Computed values

Formula	Space group	Case	experiment	Theory	Calculated Eg^dir [eV]
paraelectric LiNbO₃	R3̄c	+1.5% (0001) biaxial strain	unstrained LiNbO3 (R3c): smallest direct gap = 4.12 eV (optical absorption)	HSE06@PBE	4.611
CdLa₂P₂Te	P6̄m2	-	-	optB88-vdW	1.452